First-principles data

## ZnSiSbP [I2<sub>1</sub>2<sub>1</sub>2<sub>1</sub>]
HSE06 results
computed smallest direct gap: 1.110 eV
hole mass (harmonic mean over directions): 0.205 m_e

## Sr-Sn compound Sr<sub>2</sub>Sn [Pnma]
HSE06@PBE results
computed smallest direct gap: 0.629 eV

## gallium indium chromium oxide (GaInCr<sub>2</sub>O<sub>8</sub>) [P-3m1]
MS-PBEl results
computed smallest direct gap: 2.271 eV

## magnesium cerium palladium phosphide (MgCePd<sub>2</sub>P<sub>2</sub>) [P-3m1]
r2SCAN+rVV10 results
remark: doubtful: the gap is so narrow that the bands may be crossed or inverted
computed smallest direct gap: 0.202 eV

## La<sub>2</sub>NOCl [P3m1], on the lattice of Ac2NOCl
HSE06 results
computed smallest direct gap: 3.490 eV

## BaLaO<sub>6</sub>I [P312]
r2SCAN+SOC results
computed smallest direct gap: 2.679 eV

## tungsten sulfide (WS<sub>2</sub>) [P-6m2], at 4.5 GPa
HSE06+D3 results
computed smallest direct gap: 2.550 eV
hole mass (harmonic mean over directions): 0.724 m_e
expt.: WS2 (P63/mmc) at ambient pressure: smallest direct gap = 1.97 eV (spectroscopic ellipsometry); WS2 (single layer, P63/mmc): hole mass = 0.4 m_e (monolayer, film, 110 K, ARPES)

## rubidium iron oxide (Rb<sub>6</sub>Fe<sub>2</sub>O<sub>5</sub>) [Cm]
r2SCAN results
computed smallest direct gap: 1.853 eV

## HgZn<sub>4</sub>SSe<sub>4</sub> [I-4m2]
GAM results
computed smallest direct gap: 0.630 eV

## HgGaAlSe3Te [P1]
MS2 results
computed smallest direct gap: 1.550 eV

## Pb<sub>4</sub>CdS<sub>3</sub>Se<sub>2</sub> [I4/mmm], +1.2% uniaxial strain along [001]
GW (G0W0@r2SCAN) results
computed smallest direct gap: 1.091 eV

## U-Pt-Cu compound UPtCu<sub>4</sub> [F-43m]
r2SCAN0 results
remark: doubtful
computed smallest direct gap: 1.523 eV